DFT results

## BeTiB (space group P-6m2), (11-20) surface, 4.9 Å film
LDA results
vacuum work function: 4.51 eV

## Si3CGe2 (space group No. 8), neutral silicon monovacancy (V_Si) (next to 2 C), supercell size: 30 atoms
GFN1-xTB (tight binding) results
DOS within ~0.4 eV of E_F: 0.373 states/eV per atom

## θ-tantalum(III) nitride, (11-20) slab, 7.3 Å thin film
GGA-PBEsol results
surface energy γ: 3.45 J/m²

## InGaAlP3 (space group Cm), (010) surface, 6.0 Å film
GGA-PBE results
valence band maximum below the vacuum level: 5.46 eV

## PdPt5GeSi5 (space group No. 99), neutral platinum monovacancy (V_Pt) (site 5 of 5), 48 atoms per supercell, pure elements as reference
r²SCAN results
ΔE_f: 2.25 eV

## Fe2TeSO8F2 (space group No. 5)
LDA results
remark: not the ground state
magnetic moment: 0.71 μB per atom

## CdHgSe2 (space group P3m1), (11-20) surface, 6.6 Å film
LDA results
EA: 4.71 eV

## ordered Ga1.5Al0.5O3 (space group No. 8), neutral aluminum antisite on the gallium site (Al_Ga) (site 1 of 3), supercell size: 30 atoms
optB88-vdW results
calculated largest energy gap near the Fermi level: 2.494 eV
calculated HOMO-LUMO gap: 2.494 eV
experimental value: Ga1.5Al0.5O3 (alloy, monoclinic beta, C2/m): band gap = 5.15 eV (film, XPS energy loss onset)

## TaNbN2 (space group Imm2), (100) surface, 5.9 Å film
WC results
DOS within ~0.2 eV of E_F: 0.615 states/eV per atom

## InScO3 (space group No. 12)
MACE-MPA-0 (machine-learned potential) results
mean atomic volume: 13.0 A^3/atom

## ZrGeO4 (zirconium orthogermanate) (space group No. 65), (010) slab, 16.9 Å thin film
GGA-PBE results
valence band maximum below the vacuum level: 7.14 eV

## Li4SrS2Br2 (space group No. 123), lithium-site silver (Ag_Li), on 1 of 16 sublattice sites
HSE06@PBE results
calculated largest energy gap near the Fermi level: 3.804 eV
calculated HOMO-LUMO gap: 3.804 eV

## ordered HfS0.5SeTe0.5 (space group No. 156)
r2SCAN+D3(BJ) results
formation energy from the elements: -1.48 eV per atom

## ZrWC2, film with its surfaces parallel to the (11-20) planes, thickness: approx. 9 Å, indexing: ordered cell
r²SCAN results
vacuum work function: 3.89 eV

## ZrSe3 (zirconium triselenide) (space group No. 11)
r2SCAN+rVV10 results
DOS within ~0.4 eV of E_F: 0.092 states/eV per atom

## WS3 (tungsten(VI) sulfide) (space group No. 130), nanosheet, 1 ML
r2SCAN+D3(BJ) results
average nearest-neighbor distance: 2.195 Å
vertical height h between the lowest and highest atoms: 5.533 Å
lattice parameter a: 5.791 Å